Computed values

We ran HSE06 on W substituting for Ta in LaLu2TaO7 (space group Cmcm) (1 in 4) and found that its calculated widest band gap in the vicinity of the Fermi level is 2.463 eV, its calculated occupied-unoccupied gap is 1.884 eV, its cell spin magnetic moment is 1 μB and its highest spin magnetic moment among all atomic sites is 0.534 μB.
When substitutional antimony on the sulfur site (Sb_S) in Cs1 S1 Sn1 Te2 (space group P-1) (1 in 6) is calculated with HSE06, the calculated widest band gap in the vicinity of the Fermi level is 0.729 eV and the calculated occupied-unoccupied gap is 0.000 eV.
When a neutral F interstitial in Pb2SeTe (space group Pmmn) (32-atom cell) is calculated with HSE06, the calculated widest band gap in the vicinity of the Fermi level is 0.547 eV and the calculated occupied-unoccupied gap is 0.000 eV. When undoped PbSe0.5Te0.5 (alloy, Fm-3m) is measured, the band gap is 0.3 eV (300 K, optical gap).
When a neutral Ga vacancy (site 2 of 5) in Ga8AsSb7 (space group Amm2) (32-atom cell) is calculated with r²SCAN, the calculated widest band gap in the vicinity of the Fermi level is 0.263 eV and the calculated occupied-unoccupied gap is 0.000 eV.
When H6NC2OCl (space group P21/m) is calculated with HSEsol, the calculated widest band gap in the vicinity of the Fermi level is 5.819 eV and the calculated occupied-unoccupied gap is 5.819 eV.
We ran r2SCAN0 on Hg2Sb2O7 (space group Fd-3m) and found that its calculated widest band gap in the vicinity of the Fermi level is 2.526 eV and its calculated occupied-unoccupied gap is 2.526 eV.
When substitutional mercury on the aluminum site (Hg_Al) in Al6 Cd4 O12 Te1 (space group I-43m) (1 in 12) is calculated with N12-SX, the calculated widest band gap in the vicinity of the Fermi level is 2.017 eV, the calculated occupied-unoccupied gap is 1.479 eV, the cell spin magnetic moment is 1 μB and the highest spin magnetic moment among all atomic sites is 0.237 μB.
When a neutral oxygen self-interstitial (O_i) in Ba2 Fe1 La1 O6 (space group Fm-3m) (30-atom cell) is calculated with DD-RSH-CAM (remark: not the ground state), the calculated widest band gap in the vicinity of the Fermi level is 1.419 eV, the calculated occupied-unoccupied gap is 1.419 eV, the cell spin magnetic moment is 9 μB and the highest spin magnetic moment among all atomic sites is 3.602 μB.